mercury(II) tellurite (space group P2₁) by r2SCAN+rVV10 → static permittivity 18.4
GaSbCl (space group P3̄m1) by r2SCAN+rVV10 (remark: or more) → electron mass in the heaviest direction 50 mₑ
potassium tritelluride (space group Immm), start: r²SCAN by GW (G0W0@r2SCAN) → computed band gap 1.34 eV
ThHg (space group P4/mmm) by r2SCAN → volume 27.1 Å³ per atom
BaZnSi (space group P6₃/mmc) by r2SCAN → phonon-limited resistivity at 300 K along the best direction in r2SCAN 47.07 μΩ cm
La₂CdO₂Se₂ (space group P4₂/nmc) by r2SCAN → static permittivity 17.8
MgIn2S4 (space group Imma) by r2SCAN+rVV10, averaged at 300 K → mean hole mass 1.35 mₑ
FeB-type YNi by r2SCAN, for the best-conducting or the mean polarisation → energy of the lowest plasmon for the best-conducting or the mean polarisation 8.36 eV
TiMoS (space group P4/nmm) by r2SCAN+D4, for the best-conducting or the mean polarisation → energy of the lowest plasmon for the best-conducting or the mean polarisation 22.27 eV
Sr₃SnSe₂S₂ (space group Fmm2) by r2SCAN → electron mass in the lightest direction 0.15 mₑ, electron mass in the heaviest direction 4.70 mₑ, density-of-states mass of the electrons 0.55 mₑ, electrons' distance to the next band at their edge 0.29 eV, electrons' least distance to the next band, among the states near their edge 0.03 eV, distance from the electrons' edge to the other spin's 0.00 eV
SrHgGeSe₄ (space group Ama2) by HSE06 → computed least direct gap 1.98 eV [experiment: band gap 2.42 eV (powder)]
ScI₃Cl₆ (space group R3̄) by r2SCAN+rVV10 → volume 31.4 Å³ per atom
MgAuGe (space group F4̄3m) by r2SCAN with spin-orbit coupling → mean spin splitting at the Fermi level in r2SCAN 206 meV
NdTiTaO6 (space group Pna21) by r2SCAN → density 7.05 g/cm³, energy above competing phases -17 meV/atom
NaSn (space group P4/mmm) by r2SCAN → phonon-limited resistivity at 300 K along the best direction in r2SCAN 15.26 μΩ cm, ratio of the highest to the lowest resistivity by direction in r2SCAN 2.34, phonon-limited resistivity at 77 K by Ziman's formula in r2SCAN 4.32 μΩ cm, rise of the phonon-limited resistivity with temperature at 300 K in r2SCAN 0.339 % per K, Drude lifetime of the electrons at 300 K in r2SCAN 4.3 fs, plasma energy in r2SCAN 7.76 eV
TlMo₃Te₃ (space group P6₃/m) by a learned potential, quasi-harmonic to first order, on a structure that the potential relaxed and DFT didn't → mean linear thermal expansion at 300 K by a learned potential 18.6 10⁻⁶/K, mean Grüneisen parameter at 300 K by a learned potential 1.35, thermal pressure coefficient at 300 K by a learned potential 2.13 MPa/K, thermal expansion along a at 300 K by a learned potential 25.0 10⁻⁶/K, thermal expansion along b at 300 K by a learned potential 25.0 10⁻⁶/K, thermal expansion along c at 300 K by a learned potential 5.8 10⁻⁶/K